Calculated properties

CuInSe2 (P3m1) by r²SCAN -> V/N 24.7 Å³ per atom; vs lab value: CuInSe2 (I-42d): volume = 24.30 Å³/atom (293 K, diffraction)
NbMoSe2Te2 (P-6m2, no. 187), +1% biaxial strain in the (0001) plane by optB88-vdW -> V/N 25.4 Å³ per atom
Sr2HfSnO6 (P4/mmm), at 2.5 GPa by GGA-PBEsol -> V/N 13.4 Å³ per atom
In2GaAs3 (Imm2) by PET-MAD-S 1.6 (machine-learned potential) -> V/N 26.5 Å³ per atom
chalcopyrite silver aluminium sulfide (I-42d, no. 122) by r²SCAN -> V/N 21.2 Å³ per atom; vs lab value: volume = 20.80 Å³/atom (diffraction)
TaNbCo4 (P-6m2) by GGA-PBEsol -> V/N 12.2 Å³ per atom
YMn2Ge2C (P4/mmm, no. 123), spins ferromagnetic by GGA-PBE -> V/N 14.0 Å³ per atom
cubic BZO (Pm-3m, no. 221) by GGA-PBE -> V/N 15.3 Å³ per atom; vs lab value: volume = 14.73 Å³/atom (diffraction)
Ga5PAs2Sb2 (R3m), at 3 GPa by PET-OMAD-S (machine-learned potential) -> V/N 23.3 Å³ per atom
SrPbF4 (P4/nmm, no. 129) by rev-vdW-DF2 -> V/N 16.5 Å³ per atom
Be5Pd (F-43m) by r²SCAN -> V/N 9.0 Å³ per atom
CdHgBe3Se5 (Imm2, no. 44) by MACE-MPA-0+D3(BJ) (machine-learned potential) -> V/N 21.1 Å³ per atom